First-principles data

crystal & symmetry & system & theory & remark & result & experiment \\
\hline
In3GaAs4 & Pm & neutral As interstitial, 32-atom cell & PBE0 & - & computed widest DOS gap near the Fermi level E$_{F}$ 1.096 eV; computed energy gap between occupied and unoccupied states 1.096 eV; cell spin magnetic moment 1 Bohr magnetons; maximum local spin moment 0.284 Bohr magnetons & undoped In0.75Ga0.25As (alloy, F-43m): band gap 0.57 eV (12 K, band-to-band photoluminescence peak) \\
AlSb & F$\bar{4}$3m & substitutional Hf on the Al site (HfAl), 1 out of 27 & DFT-HSE06 & - & computed widest DOS gap near the Fermi level E$_{F}$ 0.954 eV; cell spin magnetic moment 1 Bohr magnetons; maximum local spin moment 0.492 Bohr magnetons & undoped AlSb (F-43m): band gap 1.6 eV \\
Lu$_{2}$ScAlO$_{6}$ & R3 & substitutional Pb on the Sc site (PbSc), 1 out of 4 & DFT-HSE06 & - & computed widest DOS gap near the Fermi level E$_{F}$ 2.321 eV; computed energy gap between occupied and unoccupied states 1.014 eV; cell spin magnetic moment 1 Bohr magnetons; maximum local spin moment 0.199 Bohr magnetons & - \\
ScIn2Ga3N6 & P3m1 & - & DD-RSH-CAM & - & computed widest DOS gap near the Fermi level E$_{F}$ 1.855 eV; computed energy gap between occupied and unoccupied states 1.855 eV & - \\
SrNiH$_{6}$ & R$\bar{3}$m & - & RS-DDH & - & computed widest DOS gap near the Fermi level E$_{F}$ 3.575 eV; computed energy gap between occupied and unoccupied states 3.575 eV & - \\
Mg$_{2}$RuH$_{4}$ & Cmcm & substitutional Os on the Ru site (OsRu), 1 out of 8 & HISS & - & computed widest DOS gap near the Fermi level E$_{F}$ 2.000 eV; computed energy gap between occupied and unoccupied states 2.000 eV & - \\
HfNiSi & R$\bar{3}$m & substitutional Zr on the Hf site (ZrHf) (10-fold site), 25% Zr doping & r2SCAN0+SOC & doubtful & computed widest DOS gap near the Fermi level E$_{F}$ 1.210 eV; computed energy gap between occupied and unoccupied states 1.210 eV & - \\
ordered Hf$_{0.5}$Zr$_{0.25}$Ti$_{0.25}$S$_{2}$ & P3m1 & neutral vacancy on the S sublattice (VS) (site 6 of 8), 36 atoms per supercell & vdW-DF-C09 & doubtful: the moment doesn't fit the electron count, so bands are partly filled on this k-mesh & computed widest DOS gap near the Fermi level E$_{F}$ 0.486 eV; computed energy gap between occupied and unoccupied states 0.000 eV & - \\
Na$_{2}$AcYSe$_{4}$ & P2/m & substitutional Pb on the Na site (PbNa) (site 1 of 2), 1 out of 8 & WC & - & computed widest DOS gap near the Fermi level E$_{F}$ 1.931 eV; computed energy gap between occupied and unoccupied states 0.000 eV & - \\
wurtzite BeO & P63mc & - & DFT-HSE06 & - & computed widest DOS gap near the Fermi level E$_{F}$ 9.626 eV; computed energy gap between occupied and unoccupied states 9.626 eV & band gap 10.6 eV \\
SrCa$_{8}$Sb$_{6}$ & R$\bar{3}$ & neutral vacancy on the Sb sublattice (VSb), 30 atoms per supercell & DD-RSH-CAM & - & computed widest DOS gap near the Fermi level E$_{F}$ 0.603 eV; computed energy gap between occupied and unoccupied states 0.355 eV; cell spin magnetic moment 1 Bohr magnetons; maximum local spin moment 0.097 Bohr magnetons & - \\
Ga5AlN5P & Cm & - & DFT-HSE06 & - & computed widest DOS gap near the Fermi level E$_{F}$ 0.818 eV; computed energy gap between occupied and unoccupied states 0.818 eV & - \\
Ba$_{2}$LaNbO$_{6}$ & R$\bar{3}$ & substitutional Ti on the Nb site (TiNb), 1 out of 4 & DFT-HSE06 & - & computed widest DOS gap near the Fermi level E$_{F}$ 4.027 eV; computed energy gap between occupied and unoccupied states 0.000 eV; cell spin magnetic moment 1 Bohr magnetons; maximum local spin moment 0.153 Bohr magnetons & - \\
SrAgO$_{2}$ & C2/m & substitutional Hg on the Ag site (HgAg) (10-fold site), 1 out of 6 & TASK & - & computed widest DOS gap near the Fermi level E$_{F}$ 0.999 eV; computed energy gap between occupied and unoccupied states 0.000 eV & - \\
CaZnTeO$_{5}$ & C2/c & substitutional Cd on the Zn site (CdZn), 1 out of 4 & DD-RSH-CAM & - & computed widest DOS gap near the Fermi level E$_{F}$ 5.392 eV; computed energy gap between occupied and unoccupied states 5.392 eV & - \\
Sc$_{2}$ZnO$_{4}$ & R3m & - & DD-RSH-CAM & - & computed widest DOS gap near the Fermi level E$_{F}$ 6.724 eV; computed energy gap between occupied and unoccupied states 6.724 eV & - \\
ordered Sn$_{0.25}$Ge$_{0.5}$Si$_{0.25}$Se$_{2}$ & P2 & substitutional Ga on the Ge site (GaGe) (site 2 of 2), 1 out of 8 & BEEF-vdW & doubtful: the moment doesn't fit the electron count, so bands are partly filled on this k-mesh & computed widest DOS gap near the Fermi level E$_{F}$ 1.648 eV; computed energy gap between occupied and unoccupied states 0.000 eV & - \\
NiCr2TiO6 & R3 & - & GW (G0W0@HSE06) & - & computed widest DOS gap near the Fermi level E$_{F}$ 4.242 eV; computed energy gap between occupied and unoccupied states 4.242 eV & - \\
ordered Zn$_{2}$Sn$_{0.5}$Ge$_{0.5}$O$_{4}$ & I$\bar{4}$m2 & substitutional Cd on the Zn site (CdZn), 1 out of 8 & DFT-HSE06 & - & computed widest DOS gap near the Fermi level E$_{F}$ 2.543 eV; computed energy gap between occupied and unoccupied states 2.543 eV & - \\
α-B & R-3m & S substituting for B (7-fold site), 8.33% S & DSH & doubtful & computed widest DOS gap near the Fermi level E$_{F}$ 0.475 eV & undoped B (phase not stated): band gap 1.55 eV (298 K) \\
wurtzite CdS & - & substitutional Ge on the S site (GeS), 1 out of 24 & DFT-PBEsol & doubtful & computed widest DOS gap near the Fermi level E$_{F}$ 0.362 eV & undoped CdS (P63mc): band gap 2.42 eV (bulk) \\
Ba2Ag2SeTeF2 & P4mm & Sb substituting for Te, 1 in 4 & DFT-r2SCAN & - & computed widest DOS gap near the Fermi level E$_{F}$ 1.446 eV; computed energy gap between occupied and unoccupied states 0.000 eV & - \\
ordered Ga$_{0.2}$Al$_{0.8}$As$_{0.6}$Sb$_{0.4}$ & I$\bar{4}$m2 & - & sX-LDA & - & computed widest DOS gap near the Fermi level E$_{F}$ 1.199 eV; computed energy gap between occupied and unoccupied states 1.199 eV & - \\
Cs$_{2}$MoOBr$_{5}$ & I4mm & substitutional N on the O site (NO), 1 out of 4 & SCAN0 & doubtful & computed widest DOS gap near the Fermi level E$_{F}$ 2.623 eV & - \\
CaAg2GeF8 & Cmmm & neutral Ge interstitial, 24-atom cell & GW (G0W0@r2SCAN) & doubtful & computed widest DOS gap near the Fermi level E$_{F}$ 2.472 eV & - \\
PbBrI & R$\bar{3}$m & - & r2SCAN+rVV10 & - & computed widest DOS gap near the Fermi level E$_{F}$ 2.383 eV; computed energy gap between occupied and unoccupied states 2.383 eV & - \\
RaCd$_{2}$As$_{2}$ & P$\bar{3}$m1 & substitutional Si on the As site (SiAs), 16.7% Si doping & mBJ & - & computed widest DOS gap near the Fermi level E$_{F}$ 0.722 eV; computed energy gap between occupied and unoccupied states 0.000 eV & - \\
zinc-blende AlAs & - & substitutional Cl on the As site (ClAs), 1 out of 27 & DFT-HSE06 & - & computed widest DOS gap near the Fermi level E$_{F}$ 1.881 eV & undoped AlAs (F-43m): band gap 2.16 eV (approximate) \\
NaNb3O8 & Pmmn & Zr substituting for Nb (4-fold site), 1 in 12 & HISS & doubtful & computed widest DOS gap near the Fermi level E$_{F}$ 2.353 eV & - \\
Cd$_{2}$ZnSSe$_{2}$ & Pm & substitutional I on the Se site (ISe) (site 3 of 4), 1 out of 8 & SCAN+rVV10 & - & computed widest DOS gap near the Fermi level E$_{F}$ 0.940 eV; computed energy gap between occupied and unoccupied states 0.000 eV & - \\
MgGeO$_{3}$ ilmenite & - & substitutional Na on the Mg site (NaMg), 1 out of 8 & B3LYP & - & computed widest DOS gap near the Fermi level E$_{F}$ 4.960 eV; computed energy gap between occupied and unoccupied states 0.000 eV; cell spin magnetic moment 1 Bohr magnetons; maximum local spin moment 0.166 Bohr magnetons & undoped MgGeO3 (Pbca): optical gap 5.68 eV (polycrystal, 295 K, diffuse reflectance) \\
Ge$_{3}$S$_{2}$Se & P2$_{1}$/m & - & r2SCAN+rVV10 & - & computed widest DOS gap near the Fermi level E$_{F}$ 0.593 eV; computed energy gap between occupied and unoccupied states 0.593 eV & - \\